[r2SCAN] Ta3Ti2C5 [I4/mmm]: unit cell dimension a = 3.131 angstrom, c-axis lattice parameter = 22.05 angstrom, density ρ = 10.73 g/cm3, average nearest-neighbor distance ⟨dNN⟩ = 2.163 angstrom
[rev-vdW-DF2] ReSSe [R3m, rhombohedral], on the lattice of HfSSe: average nearest-neighbor distance ⟨dNN⟩ = 2.503 angstrom, average of the 6 shortest interatomic distances from the Re site = 2.522 angstrom
[SevenNet-l3i5 (machine-learned potential)] In8P5As3 [Pm]: Voigt–Reuss–Hill shear modulus = 28.38 GPa, Young's modulus (Voigt–Reuss–Hill average) = 72.30 GPa
[PBE] CuGeO2 [Cmc21]: density ρ = 5.677 g/cm3, average nearest-neighbor distance ⟨dNN⟩ = 1.939 angstrom, unit cell dimension a = 3.959 angstrom, lattice constant b = 5.377 angstrom, c-axis lattice parameter = 9.242 angstrom, average of the 5 shortest interatomic distances from the Cu site = 2.218 angstrom
[MEAM (force field)] intermetallic FeCo₃ [C2/m, monoclinic]: softest optical mode frequency at q = 0 (negative if unstable) = 129.1 cm⁻¹
[PET-OMat-S (machine-learned potential)] w-boron nitride, -2.25% biaxial strain in the (0001) plane: V/N = 6 Å³/atom [observed: unstrained BN (F-43m): volume 5.91 Å³/atom (diffraction)]
[PBE] HfZrO4 [Pc], +1.5% biaxial strain in the (100) plane, other dimensions held: avg. in-plane stress (+ = tension) = 6.546 GPa
[PET-OMat-S (machine-learned potential)] intermetallic CuIr₃Ni₂ [P3m1, trigonal]: Voigt–Reuss–Hill shear modulus = 102.1 GPa, Young's modulus (Voigt–Reuss–Hill average) = 268.7 GPa, C11 = 432.0 GPa, C12 = 175.1 GPa, C13 = 153.0 GPa, C33 = 370.4 GPa
[PBE+D3] cubic cesium lead trifluoride: V/N = 23 Å³/atom [observed: volume 22.12 Å³/atom (diffraction)]
[PBE+D3(BJ)] Mo₂Se₃Te [P3m1, trigonal], -0.5% uniaxial strain along [11-20] (remark: doubtful): conduction-band effective mass = 0.54 m0
[PBEsol] Ge₃N₈Si₃ [C2, monoclinic], -1% uniaxial strain along [001]: unit cell dimension a = 9.337 angstrom, lattice constant b = 6.660 angstrom, c-axis lattice parameter = 6.512 angstrom, density ρ = 4.728 g/cm3, average nearest-neighbor distance ⟨dNN⟩ = 1.761 angstrom, minimum first-shell distance around Ge = 1.831 angstrom
[PBE+D3(BJ)] Ga₄Se₃Te [P3m1, trigonal], +0.8% biaxial strain in the (0001) plane: V/N = 26 Å³/atom
[PET-OMat-S (machine-learned potential)] cesium titanium trichloride (CsTiCl₃) [P6₃/mmc, hexagonal], -1.5% biaxial strain in the (0001) plane, other dimensions held: total energy per atom referenced to zero strain = 1.091 meV per atom, avg. in-plane stress (+ = tension) = -0.446 GPa
[PBEsol] scandium aluminum gallium oxide Sc₂AlGaO₆ [R3, rhombohedral], -1.2% biaxial strain in the (0001) plane: unit cell dimension a = 5.056 angstrom, c-axis lattice parameter = 13.62 angstrom, density ρ = 4.671 g/cm3, average nearest-neighbor distance ⟨dNN⟩ = 1.926 angstrom, minimum first-shell distance around Ga = 1.925 angstrom, longest Ga–neighbour distance in the first coordination sphere = 2.084 angstrom
[HSE06] indium scandium aluminum nitride In₄ScAlN₆ [P3m1, trigonal], at 15 GPa: calculated energy gap = 2.0 eV
[PET-OMat-S+D3(BJ) (machine-learned potential)] strontium titanium oxide (SrTiO₃) [R3m, rhombohedral]: V/N = 12 Å³/atom [observed: SrTiO3 (Pm-3m): volume 11.91 Å³/atom (diffraction)]
[PBEsol] GeO₄Si [I4̄, tetragonal]: unit cell dimension a = 4.992 angstrom, c-axis lattice parameter = 7.449 angstrom, density ρ = 2.947 g/cm3, average nearest-neighbor distance ⟨dNN⟩ = 1.649 angstrom
[SevenNet-0 (machine-learned potential)] AuAsTe2 [P3m1] (remark: doubtful: it relaxed to a cell whose proportions differ from the given one's by over 8%): ΔHf = 0.0 eV atom⁻¹
[LDA] titanium arsenide (TiAs) [Fm3̄m, cubic], on the lattice of ZrAs (remark: without LO-TO splitting): highest optical phonon frequency at Γ = 197 cm⁻¹
[LDA] VPtS2Se2 [P3m1]: DOS within ~0.2 eV of EF = 0.460 states/eV per atom, near-EF spin polarization = 68.77 %, highest spin moment of any atom = 1.171 μ_B
[PBE] GeSi₄Sn₅ [R3m, rhombohedral], +2% biaxial strain in the (11-20) plane: DOS within ~0.2 eV of EF = 0.192 states/eV per atom
[LDA] rorisite (CaFCl) [P4/nmm]: calculated energy gap = 5.5 eV
[PBE] GeN₂OSi [P2₁, monoclinic], +0.75% biaxial strain in the (100) plane: total energy per atom referenced to zero strain = 0.829 meV per atom, avg. in-plane stress (+ = tension) = 1.604 GPa
[revPBE+D3(BJ)] cadmium zinc sulfide CdZn₃S₄ [P3m1, trigonal], +2.25% shear strain between [0001] and [11-20]: conduction-band effective mass = 0.17 m0
[r2SCAN] Al₄As₂NSb [Pmm2, orthorhombic]: density ρ = 4.050 g/cm3, average nearest-neighbor distance ⟨dNN⟩ = 2.310 angstrom, unit cell dimension a = 3.871 angstrom, lattice constant b = 3.895 angstrom, c-axis lattice parameter = 10.70 angstrom, mean first-shell distance at the Al site = 2.334 angstrom
[SevenNet-l3i5 (machine-learned potential)] intermetallic Au₇Cu₃ [C2, monoclinic], -1.5% biaxial strain in the (100) plane: total energy per atom referenced to zero strain = 2.890 meV per atom, avg. in-plane stress (+ = tension) = -1.825 GPa
[LAK] CoNiCuAl [P4mm]: magnetic moment = 0.5 μB per atom
[PET-MAD-S 1.6 (machine-learned potential)] α-silicon nitride [P31c, trigonal], at 3 GPa: V/N = 10 Å³/atom [observed: Si3N4 (P31c) at ambient pressure: volume 10.49 Å³/atom (diffraction)]
[PBEsol] manganese metagermanate ilmenite, at 20 GPa: V/N = 9 Å³/atom [observed: MnGeO3 (Pbca) at ambient pressure: volume 12.20 Å³/atom (diffraction)]
[PBE] titania (TiO₂) [Pnma, orthorhombic], +1.5% biaxial strain in the (001) plane (remark: doubtful): harmonic mean of the directional hole effective masses = 2.061 m0 [observed: unstrained TiO2 (anatase, I41/amd): hole mass 0.8 m_e]
[HSE06] sodium yttrium fluoride (NaYF₄) [R3̄m, rhombohedral], +1% uniaxial strain along [0001]: calculated minimum vertical band gap = 8.821 eV
[PBEsol] tin hafnium germanide SnHfGe₂ [P4̄m2, tetragonal]: density ρ = 6.439 g/cm3, average nearest-neighbor distance ⟨dNN⟩ = 2.639 angstrom, unit cell dimension a = 4.310 angstrom, c-axis lattice parameter = 6.143 angstrom, average of the 4 shortest interatomic distances from the Hf site = 2.632 angstrom